{"formula": "D019 Fe3Ge", "sg": "P63/mmc", "experimental value": "ordered moment 2 μB (hexagonal kagome, Mn3Sn type, for Fe)", "xc": "WC", "D(E) averaged from about 0.2 eV below to about 0.2 eV above EF [states/eV per atom]": 0.703, "spin polarisation near the Fermi level [%]": -24.76, "maximum spin magnetic moment on a single atom [μ_B]": 2.098}
{"formula": "O1-NiO2", "case": "biaxially strained by +0.5% in the (0001) plane", "xc": "PBE+D3(BJ)", "remark": "without LO-TO splitting", "highest Γ-point phonon frequency [cm^-1]": 624}
{"formula": "GeSb2Te4", "case": "nanosheet, biaxially strained in plane by +0.75%", "xc": "PBEsol", "remark": "doubtful", "E_vac − E_CBM [eV]": 4.32}
{"formula": "orthorhombic IrPt7", "sg": "Cmmm", "case": "biaxially strained by -1.5% in the (001) plane", "xc": "PET-OMat-S (machine-learned potential)", "total energy per atom referenced to zero strain [meV atom⁻¹]": 4.511, "avg. in-plane stress (+ = tension) [GPa]": -3.207}
{"formula": "Si3H", "sg": "P-3m1", "case": "+2% biaxial strain in the (0001) plane, other dimensions held", "xc": "PBEsol0", "calculated energy band gap [eV]": 2.21}
{"formula": "TiSiO4", "sg": "F-43m", "xc": "PBEsol", "modulus of rigidity (Hill average) [GPa]": 25.67, "polycrystalline Young's modulus (Hill) [GPa]": 71.71, "elastic tensor component C11 [GPa]": 138.5, "elastic tensor component C12 [GPa]": 104.6, "elastic tensor component C44 [GPa]": 33.87}
{"formula": "MoSb2", "sg": "Pnnm", "case": "+1.6% biaxial strain in the (001) plane", "xc": "PBEsol", "a-axis lattice constant [Å]": 6.392, "cell length b [Å]": 6.977, "lattice parameter c [Å]": 3.016, "D_calc [g cm⁻³]": 8.381, "mean distance to the closest neighbouring atom [Å]": 2.742, "minimum distance from Sb to its nearest neighbors [Å]": 2.742}
{"formula": "orthorhombic Re3B", "sg": "Cmcm", "case": "[100] axis strained uniaxially by +1%", "experimental value": "unstrained Re3B (Cmcm): volume 12.21 Å³/atom (diffraction)", "xc": "PBE", "volume [Å³ per atom]": 12.6}
{"formula": "orthorhombic ordered Ge0.5Si0.5O2", "sg": "Imm2", "xc": "PBE", "ΔEf [eV per atom]": -2.16}
{"formula": "monoclinic ordered Sn0.5Si0.5O2", "sg": "P2", "xc": "r²SCAN", "ΔEf [eV per atom]": -2.23}
{"formula": "monoclinic Ti4CrMoN6", "sg": "C2/m", "case": "[100] axis strained uniaxially by +3.6%", "xc": "HSE06", "calculated energy band gap [eV]": 0.00}
{"formula": "orthorhombic HfNiGe2Si2", "sg": "F222", "xc": "PW91", "D(E) averaged from about 0.2 eV below to about 0.2 eV above EF [states/eV per atom]": 0.570}
{"formula": "Bi3AlO6", "sg": "R3", "case": "-1.5% biaxial strain in the (0001) plane", "xc": "PET-OMAD-S+D3(BJ) (machine-learned potential)", "volume [Å³ per atom]": 13.5}
{"formula": "orthorhombic K2GdCdSb2", "sg": "Pmc21", "xc": "PBE+U", "maximum spin magnetic moment on a single atom [μ_B]": 7.030}
{"formula": "monoclinic ordered Mg0.25Cd0.5Zn0.25Te", "sg": "Cm", "xc": "PBEsol+D3(BJ)", "calculated energy band gap [eV]": 0.90}
{"formula": "orthorhombic PbSi3C2Ge2", "sg": "Cmm2", "case": "[001] axis strained uniaxially by -2%", "xc": "r²SCAN", "volume [Å³ per atom]": 16.7}